Compound & Symmetry & System & Theory & Remark & Calculated lowest direct bandgap [eV] & experimental value \\
\hline
AlGa$_3$N$_6$Sc$_2$ & C2/m & (100) slab, 13.6 Å thick film & HISS+SOC & - & 2.600 & - \\
Cs$_2$Ge$_2$Hg$_3$S$_8$ & P$\bar{1}$ & (110) slab, 8.0 Å thick film & HSE06 & - & 2.939 & - \\
In$_3$SbTe$_2$ & P$\bar{3}$m1 & (10$\bar{1}$0) slab, 7.5 Å thick film & HSE06 & - & 0.632 & - \\
CdPb$_3$S$_4$ & Imm2 & (100) slab, 10.1 Å thick film & HSE06 & - & 1.567 & - \\
AlIn$_4$P$_5$ & I$\bar{4}$m2 & - & HSE06 & - & 1.845 & Al0.2In0.8P (P63mc): band gap 1.8 eV (nanostructure, 300 K, broad cathodoluminescence peak assigned to the shell) \\
Al$_2$AsGaSb$_2$ & Cm & (010) slab, 4.2 Å thick film & PBEsol & - & 1.457 & - \\
InGeTe3 & R-3 & sheet, 2 layers & TM & - & 1.035 & - \\
CdO$_4$U & Cmmm & (010) slab, 3.5 Å thick film & HSEsol & - & 3.810 & - \\
PbS$_2$ & Pnnm & (001) slab, 10.9 Å thick film & HSE06 & - & 0.954 & - \\
Ga$_5$InSe$_5$Te & Cm & freestanding sheet, 2-layer stack & HSE12s & - & 2.205 & - \\
CdC$_4$N$_2$H$_4$Cl$_2$ & C2/m & - & r2SCAN+SOC & - & 3.122 & - \\
Al$_3$As$_3$InSb & R3m & (11$\bar{2}$0) slab, 8.4 Å thick film & SCAN+rVV10 & - & 1.540 & - \\
KLiS & - & (100) film, about 13 Å thick, with Cs for the outermost K & HSE06 & - & 3.084 & - \\
Pb3SnSe2Te2 & Cm & (010) surface, 11.0 Å film & HISS & - & 1.030 & - \\
Ag$_2$S$_2$Sr & P$\bar{3}$m1 & (0001) slab, 20.7 Å thick film & HLE17 & doubtful: the run may have ended in a false, metastable or unconverged electronic or spin state & 1.883 & - \\
CaN$_2$Ti & Pmmn & (100) slab, 5.4 Å thick film & HSE06 & - & 2.696 & - \\